{"compound": "FeWO4", "space_group": "P-1", "method": "HSE06", "volume [Å³/atom]": 11.2, "experiment": "FeWO4 (P2/c): volume = 11.31 Å³/atom (diffraction)"}
{"compound": "AgCuGa2Te2Se2", "space_group": "C2", "method": "r²SCAN+rVV10", "formation energy [eV/atom]": -0.40}
{"compound": "NaCu3Ni4O12", "space_group": "Im-3", "method": "r2SCAN", "formation energy [eV/atom]": -0.90}
{"compound": "Nb3Fe8Al", "space_group": "P3m1", "method": "r2SCAN", "magnetic moment [μB/atom]": 0.00}
{"compound": "Ba3Sr2Cl10", "space_group": "R-3m", "method": "HSE06", "volume [Å³/atom]": 31.2}
{"compound": "TiS2", "space_group": "P-3m1", "system": "no spin", "method": "r2SCAN", "formation energy [eV/atom]": -1.50, "experiment": "TiS2 (P-3m1): formation enthalpy = -426.9 kJ/mol (powder, combustion calorimetry)"}
{"compound": "Ba2FeO3Br", "space_group": "P4/nmm", "method": "r²SCAN+U+rVV10", "magnetic moment [μB/atom]": 0.00}
{"compound": "Sr12Zn2Co6O25", "space_group": "C2/m", "method": "r²SCAN+U", "formation energy [eV/atom]": -2.25}
{"compound": "alpha-quartz SiO2", "space_group": "P3221", "method": "AFQMC on cohesion (against r²SCAN+rVV10)", "correction by AFQMC to the cohesive energy [eV per atom]": -0.09}
{"compound": "Co2FeSi", "space_group": "Fm-3m", "method": "PBEsol+DMFT at 600 K with a fixed double counting", "magnetic ions' share of the states at the poorer edge of the gap by DMFT, taken as 0 if there is no gap or a wide band sets it [%]": 0.00, "mean lasting moment of the Fe atoms by DMFT [μB]": 2.51}
{"compound": "Ca2LaTaO6", "space_group": "P21", "method": "r2SCAN", "formation energy [eV/atom]": -3.45}
{"compound": "Nb3H2", "space_group": "C2/m", "method": "r2SCAN", "density [g/cm³]": 7.81, "energy above competing phases [meV/atom]": 12, "cohesive energy [eV/atom]": 5.02, "states at Fermi level [per eV per atom]": 0.40}
{"compound": "Cu2V6O15", "space_group": "P-1", "method": "r2SCAN", "formation energy [eV/atom]": -2.29}
{"compound": "ordered Hf0.5Ti0.5N", "space_group": "R-3m", "method": "r2SCAN", "volume [Å³/atom]": 10.6}
{"compound": "Ni2Mn3O8", "space_group": "C2/m", "method": "the RPA on the spins' coupling (on r²SCAN+U's orbitals)", "lead of parallel spins by the RPA [meV per magnetic atom]": -70}
{"compound": "PrEr3S6", "space_group": "P21/m", "method": "HSE06", "remark": "4f levels left out", "calculated least direct gap [eV]": 1.78}